First-principles data

With r²SCAN+rVV10, we obtain for Ti2Se9 (P-1) a B/G ratio of 1.84, a speed of sound (longitudinal) of 2.63 km s⁻¹, a transverse sound velocity of 1.48 km s⁻¹, an average sound speed v_avg of 1.64 km s⁻¹, a TD of 166 K and a minimal lattice thermal conductivity (k_min) of 0.36 W m⁻¹ K⁻¹. With r²SCAN, we obtain for Ga3Au4CaSr2 (P-4m2) an average Bader charge of Sr of 1.43 e, an average Bader charge of Ca of 1.34 e, an average Bader charge of Au of -1.16 e and an average Bader charge of Ga of 0.14 e. When ZnAl2Se4 (I-4) is measured, the band gap is 3.52 eV (at 13 K, by optical spectroscopy, on a single crystal). Calculations on ZnAl2Se4 (I-4) with GW (G₀W₀@r²SCAN) yield a computed energy gap of 3.92 eV. Calculations on Mg3Au4Zn4 (Immm) with r²SCAN yield a (ρλ)_max (worst transport axis) of 13.7 ×10⁻¹⁶ Ω m². Calculations on MgVN2 (P2/c) with r²SCAN yield an electron effective mass along a direction 3° from the reciprocal axis c* of 0.72 m_e, a me*[010] of 1.4 m_e and a me* at 3° from a of 1.7 m_e. With r²SCAN, we obtain for GaInZn2O5 (P6_3/mmc) an absolute value of eQV_zz/h at the indium nucleus of 137 MHz, a highest In NQR frequency of 22.8 MHz, a main component Vzz of the EFG tensor at Ga of -5.29 ×10²¹ V/m², an asymmetry parameter of the electric field gradient at Ga of 0.00, an absolute value of eQV_zz/h at the gallium nucleus of 21.9 MHz and a highest Ga NQR frequency of 10.9 MHz. Calculations on Ca3Mg (Pm-3m) with r²SCAN yield a Ca 3d PDOS at EF (states/eV/Ca atom) of 0.98. With r²SCAN, we obtain for PuGe3 (Pm-3m) a mean atomic volume of 19.3 Å^3/atom. Calculations on NaIn2VCl6 (Pnnm) with r²SCAN+U+rVV10 yield a hull distance of 86 meV atom⁻¹ and a D_calc of 3.36 g cm⁻³. With r²SCAN, we obtain for ZrY3 (P-6m2) an electron population outside the atomic regions per formula unit of 0.05. Calculations on ζ-V4C3 with r²SCAN yield an Im ε_inter at ħω = 0.5 eV of 76, an Im ε_inter at ħω = 0.75 eV of 49, an Im ε_inter at ħω = 1 eV of 38, an Im ε_inter at ħω = 1.25 eV of 50, an Im ε_inter at ħω = 1.5 eV of 36 and an Im ε_inter at ħω = 2 eV of 28. With r²SCAN+rVV10 shifted to the HSE06 gap, we obtain for HoPrH2Br4 (P-6m2) (remark: 4f levels left out) an optical absorption edge at 1 μm⁻¹ (direct transitions only) of 4.42 eV, a computed absorption onset relative to the band gap of 0.07 eV, an optical absorption edge at 10 μm⁻¹ (direct transitions only) of 4.91 eV, an optical absorption coefficient for vertical transitions at a wavelength of 589 nm of 0.00 per μm and an ideal solar cell efficiency for a 0.5 μm thick absorber with direct absorption only of 0.0 %. With r²SCAN, we obtain for Ba2Mg3ZnSn4 (P-4m2) a DOS at the Fermi level of 0.21 per eV per atom. With r²SCAN+U, we obtain for TiInZnF6 (C2/c) a formation energy per atom of -2.87 eV atom⁻¹. Calculations on AlAu4 (P2_13) with r²SCAN yield a nearest-neighbour bond length d(Au–Al) of 2.60 angstrom. With r²SCAN, we obtain for Os2LuSi2 (I4/mmm) a density of states at the Fermi level with spin-orbit coupling of 0.54 per eV per atom and a SOC-corrected cohesive energy of 6.54 eV atom⁻¹.